Computed values

Task: estimate the GGA-PBEsol result for Pt3Co (Pm-3m) (ε_biax = +1.5% in the (001) plane).
Answer: N(E) within ~0.2 eV of EF 1.397 states/eV per atom, Fermi-surface average of vF 3.144 10⁵ m/s, near-EF spin polarization -40.33 %, maximum local spin moment 1.972 μB, strain energy Es 6.284 meV atom⁻¹ and mean in-plane stress σ∥ (positive = tensile) 4.598 GPa
In experiments on unstrained Pt3Co (Pm-3m), the ordered moment is 1.64 μB (for Co, polarized neutron diffraction).

Task: estimate the HSE06 result for WHf2N3 (I4/mmm).
Answer: N(E) within ~0.2 eV of EF 0.342 states/eV per atom

Task: estimate the WC result for ZnCaSi (C2/m) (in the unit cell of CaZnAl).
Answer: N(E) within ~0.2 eV of EF 0.303 states/eV per atom

Q: What does WC give for AgTi2 (I4/mmm)?
A: The N(E) within ~0.2 eV of EF is 0.706 states/eV per atom and the Fermi-surface average of vF is 3.268 10⁵ m/s.

Task: estimate the LDA result for fcc Ag (-2% uniaxial strain parallel to [110]).
Answer: N(E) within ~0.2 eV of EF 0.254 states/eV per atom, Fermi-surface average of vF 14.41 10⁵ m/s, intraband plasma frequency ωp (isotropic average) 9.413 eV, direction-averaged ρλ 8.100 10⁻¹⁶ Ω m², strain energy Es 2.297 meV atom⁻¹ and axial stress under uniaxial loading (tensile positive) -2.683 GPa
Measurements on unstrained Ag (Fm-3m) find a plasma energy of 9.1 eV (Drude, interband term separate).

Task: estimate the TPSS result for SrCaPt2Ga4 (Amm2).
Answer: N(E) within ~0.2 eV of EF 0.428 states/eV per atom

Q: What does r²SCAN give for TaMo2TiSi4 (Pmm2) (+3% uniaxial strain parallel to [010])?
A: The N(E) within ~0.2 eV of EF is 0.421 states/eV per atom, the strain energy Es is 10.64 meV atom⁻¹ and the axial stress under uniaxial loading (tensile positive) is 7.692 GPa.

Q: What does r2SCAN+rVV10 give for ordered Zr2Ge0.5Si0.5 (I422)?
A: The N(E) within ~0.2 eV of EF is 0.440 states/eV per atom.

Q: What does GGA-PBEsol give for Cu2PdZr2 (I4/mmm)?
A: The N(E) within ~0.2 eV of EF is 0.838 states/eV per atom, the modulus of rigidity (Hill average) is 26.29 GPa, the polycrystalline Young's modulus (Hill) is 74.10 GPa, the elastic modulus C11 is 140.2 GPa, the elastic modulus C12 is 128.6 GPa and the elastic modulus C13 is 147.2 GPa.

Q: What does HSE06 give for AgZn5 (P4/mmm)?
A: The N(E) within ~0.2 eV of EF is 0.229 states/eV per atom.

Q: What does GGA-PBEsol give for CuPd2Fe (P4/mmm) (-1.5% uniaxial strain parallel to [001])?
A: The N(E) within ~0.2 eV of EF is 0.684 states/eV per atom, the Fermi-surface average of vF is 4.347 10⁵ m/s, the near-EF spin polarization is -54.26 %, the maximum local spin moment is 3.023 μB, the strain energy Es is 0.722 meV atom⁻¹ and the axial stress under uniaxial loading (tensile positive) is -0.991 GPa.

Q: What does TPSS give for Sn2Au2Ca (P2_1/m) (remark: doubtful)?
A: The N(E) within ~0.2 eV of EF is 0.322 states/eV per atom.